First-principles data

BaSnS3 (Cmcm) by HSE12+SOC => theoretical min. direct gap 1.227 eV, harmonic mean of the directional hole effective masses 0.638 m0
Re3Pt12Cu (P4/mmm) by LDA (remark: doubtful: it includes the strain energy of another functional's geometry) => enthalpy of formation 0.02 eV per atom
HfPd (P4/nmm) by MS-PBEl => enthalpy of formation -0.66 eV per atom; vs measured: HfPd (Cmcm): formation enthalpy = -134.8 kJ/mol (high-temperature mixing calorimetry at 1400 K)
Ti3Sn (Pm-3m) by OFR2 => near-Fermi-level density of states (DOS, window half-width ≈ 0.2 eV) 1.317 states/eV per atom